Simulation summary

Crystal  Symmetry  Case  Method  Remark  Result  experimental value
GeSSe  -  atomically thin sheet, in the unit cell of SnSSe  LDA+SOC  doubtful  electron affinity 6.50 eV  -
fergusonite lutetium niobate  -  -  SevenNet-0 (machine-learned potential)  -  volume 12.1 Å³ per atom  -
Rb2PdH6  Fm-3m  -1% biaxial strain in the (001) plane  HSE  doubtful  mean electron mass 0.68 electron masses  -
TlPbI3 (thallium lead iodide)  Cmcm  -  GGA-PBEsol  -  volume 39.7 Å³ per atom  volume 40.81 Å³/atom (diffraction)
Pt5Nb3  P4/mmm  -  HSE  -  calculated band gap 0.00 eV  -
PbCu2S2Te  Imm2  under 0.5 GPa pressure  HSE  -  density of states within about 0.2 eV of the Fermi level 0.568 states/eV per atom  -
La2CoAg  P21/m  -  r²SCAN  -  shortest distance from La to its first shell of neighbours 2.610 Å; longest distance from La to its first shell of neighbours 2.976 Å  -
Cu2ZnTiS4  Pmn21  -  BLYP  -  hole mass (harmonic mean over directions) 0.954 m_e  -
AlTa5C2  P-6m2  -  PET-OMAD-S (machine-learned potential)  -  energy of formation -0.48 eV per atom  -
Na2ReF6  P-3m1  -  AM05  -  hole mass (harmonic mean over directions) 4.591 m_e; largest spin moment on one atom 2.305 μB  -
SnHfSe2Te2  P3m1  under 6 GPa pressure  LDA  -  density of states within about 0.4 eV of the Fermi level 0.332 states/eV per atom  -
TiCs2ClBr5  I4mm  in the unit cell of Cs2HfClBr5  HSE  -  calculated band gap 2.86 eV  -
CdSn2MgTe4  P2/m  -  HSE  -  energy of formation -0.45 eV per atom  -
TiIn2F6  P-3m1  ε = +2.4% along [1-100], all other strain components zero  TM  -  calculated smallest direct gap 2.728 eV  -
N-niobium pentoxide  C2/m  +1.5% equibiaxial strain in (100)  r2SCAN+rVV10  -  mean electron mass 0.67 electron masses  Nb2O5 (α): electron mass 4 m_e (oxygen-deficient, n-type, Seebeck effect)
Gd6UO12  R-3  -  PBEsol+U  -  net moment 2.21 μB per atom  -
Pb2CdBr6  R-3m  -  r2SCAN0  -  calculated band gap 4.29 eV  -
ZnCdSr2O2S2  P3m1  -  GGA-PBEsol  -  elastic constant C13 47.12 GPa; elastic constant C33 88.37 GPa; elastic constant C44 30.02 GPa; Poisson's ratio (Hill average) 0.311; longitudinal speed of sound in a polycrystal 4.731 km/s; transverse speed of sound in a polycrystal 2.478 km/s  -
AlB2-type NbB2  P6/mmm  +3% shear strain between [11-20] and [0001]  r²SCAN  -  mean distance to the nearest neighbour 1.998 Å; shortest distance from B to its first shell of neighbours 1.792 Å; longest distance from B to its first shell of neighbours 1.792 Å  -
SnTa8  I4/mmm  -  r²SCAN  -  lattice constant a 9.851 Å; lattice constant c 3.419 Å; density 15.68 g/cm³; mean distance to the nearest neighbour 2.842 Å  -
In4Al8Fe9  P1  -  GGA-PBEsol  -  lattice constant a 6.319 Å; lattice constant b 6.488 Å; lattice constant c 7.937 Å; density 6.519 g/cm³; mean distance to the nearest neighbour 2.471 Å; shortest distance from In to its first shell of neighbours 2.545 Å  -
Ti3CrP4  P2/m  -  HSE  not the ground state; doubtful: it includes the strain energy of another functional's geometry  energy of formation -1.05 eV per atom  -
Bi2Te3 (bismuth telluride)  R-3m  -  PET-OMAD-S (machine-learned potential)  -  energy of formation -0.02 eV per atom  formation enthalpy -79.21 kJ/mol (powder, 298 K, EMF of concentration cells)
C6H18N8O6Se2  P-1  -  rVV10  -  lowest optical phonon at the zone centre (negative if imaginary) 41.39 cm⁻¹  -